Computed values

Task: estimate the GGA-PBEsol result for cubic Cl$_6$LiLuRb$_2$ (Fm$\bar{3}$m, no. 225).
Answer: calculated maximum gap around the Fermi energy 5.188 eV and calculated HOMO-LUMO gap 5.188 eV

Task: estimate the GGA-PBEsol result for Ru substituting for Rh (site 1 of 2) in RhSi3As2 (P1) (1 in 6).
Answer: calculated maximum gap around the Fermi energy 0.386 eV and calculated HOMO-LUMO gap 0.000 eV

Q: What does optB88-vdW give for a neutral Zn-on-Te antisite (site 3 of 3) in Cd3Zn2Te5 (I-4m2) (30-atom cell)?
A: The calculated maximum gap around the Fermi energy is 0.324 eV and the calculated HOMO-LUMO gap is 0.324 eV.
Experiment gives Zn0.40Cd0.60Te (alloy, F-43m) a band gap of 1.84 eV (film, 4.5 K, exciton photoluminescence plus binding energy).

Q: What does r²SCAN+rVV10 give for the point defect $\mathrm{N_{O}}$ (site 1 of 2) in rhombohedral InMn$_2$O$_6$Ta (R3, no. 146) (1/24 substitution)?
A: The calculated maximum gap around the Fermi energy is 1.007 eV and the calculated HOMO-LUMO gap is 1.007 eV.